First-principles data

According to r2SCAN+rVV10, Rb₂AuCd in R3m, no. 160 has a theoretical density of 4.34 g/cm3, a ΔE vs. competing phases of 14 meV per atom, a cohesive energy per atom of 1.86 eV atom⁻¹ and a density of states at the Fermi energy of 0.54 per eV per atom.
According to r2SCAN+U, GaVO₃ in P6₃/mmc, no. 194 (remark: the magnetic order is undecided) has a magnetization M of 0.40 Bohr magnetons per atom.
According to r²SCAN, V₁₆Se₁₅I in Cm, no. 8 has a cell volume per atom of 18.8 Å3/atom.
At the r²SCAN level, rock-salt strontium telluride shows a calculated bandgap energy of 2.17 eV. Experimentally, SrTe (Fm-3m) has a smallest direct gap of 3.6 eV (optical spectroscopy).
According to r²SCAN, Zr₃TlC in Pm-3m, no. 221 has a magnetization M of 0.00 Bohr magnetons per atom.
At the HSE level, iridarsenite (iridium diarsenide) in P2₁/c, no. 14 shows a calculated direct band gap of 1.58 eV and a calculated band gap including spin-orbit coupling of 1.30 eV. Experiment gives it an optical gap of 1.0 eV (arsenopyrite type, powder, 298 K, approximate value, diffuse reflectance).
According to r²SCAN, Ta₃Si₂ in P4/mbm, no. 127 has a cell volume per atom of 15.6 Å3/atom.
At the r²SCAN level, the (1 0 -1) surface of NbPd₂Te₃ in P2₁/m, no. 11 shows a molecular H₂S adsorption energy (DFT, r2SCAN) of -0.09 eV.
At the r2SCAN+rVV10 level, Sb₃O₄F in P2₁/c, no. 14 shows a magnetization M of 0.00 Bohr magnetons per atom.
According to r2SCAN+U, double perovskite Ba₂MgMoO₆ has a compression modulus of 134 GPa.
According to r²SCAN, Ca₂Ni₂H₅ in P4/mmm, no. 123 has a formation energy of -0.48 eV atom⁻¹.
According to r²SCAN, HfNbN₂ in P4/mmm, no. 123 has a theoretical density of 11.13 g/cm3, a ΔE vs. competing phases of 131 meV per atom, a cohesive energy per atom of 7.09 eV atom⁻¹ and a density of states at the Fermi energy of 0.43 per eV per atom.
At the r²SCAN level, SrCaMgWO6 in Pc shows a formation energy of -3.00 eV atom⁻¹.
According to the study of doping limits (r2SCAN, against HSE06's band edges), xenotime holmium phosphate has an n-type dopability limit below the conduction-band minimum (CBM) of 1.86 eV and an E_pin(p-type) − E_VBM of 0.57 eV.
At the a learned potential, on slabs that it relaxed and DFT didn't level, Sc₃Te in Cmcm, no. 63 shows an average surface energy of the equilibrium crystal shape from slabs relaxed with a machine-learned potential rather than DFT of 1.22 J/m2, a Wulff area fraction of the main facet family from slabs relaxed with a machine-learning potential but not with DFT of 26 %, an equilibrium morphology flatness from MLFF-optimised slabs without DFT re-optimisation of 1.11, an elongation of the equilibrium crystal shape from slabs relaxed with a machine-learned potential rather than DFT of 1 and a sphericity Ψ of the Wulff construction from slabs optimized with a machine-learned interatomic potential and not with DFT of 0.97.
According to r²SCAN, NbVC₂ in R-3m, no. 166 has a compression modulus of 288 GPa.
According to r2SCANh, Mg₂₆CdSe₂₇ in Fm-3m, no. 225 has a formation energy of -1.47 eV atom⁻¹.
At the PET-MAD level, Ir3Si2 in P-3m1 (temperature: 1600) shows a thermal expansion anisotropy (α_max − α_min along the cell axes) from 300 K to 1600 K in MD with a universal potential of 2.3 ppm/°C.
At the r²SCAN level, the (0001) surface of diniobium carbide in P-3m1, no. 164 (remark: on (0001), with the saddle 0.52 eV below the gas) shows a dissociative adsorption barrier of gas-phase H₂O (r2SCAN) of 0.00 eV.
At the r²SCAN level, Ag2CdSiSeS3 in Cm shows a calculated bandgap energy of 1.22 eV.
At the r²SCAN level, the (1 0 5) surface of NaPb₄Se₅ in Immm, no. 71 shows a molecular CO₂ adsorption energy (DFT, r2SCAN) of -0.24 eV.
At the r²SCAN level, NaAlTe2 in I4/mcm shows a magnetization M of 0.00 Bohr magnetons per atom.
According to r²SCAN, interstitial Br in Hf₃MoC₄ in R-3m, no. 166 (remark: with one C atom pushed out of its site, with the framework broken) has a Br–host binding energy for a single guest atom of -3.96 eV.
At the r²SCAN level, tetragonal barium molybdate (remark: without LO-TO splitting) shows a top zone-centre optical mode of 905 cm-1. In experiments on it, the highest zone-centre phonon is 892 cm⁻¹ (spontaneous Raman).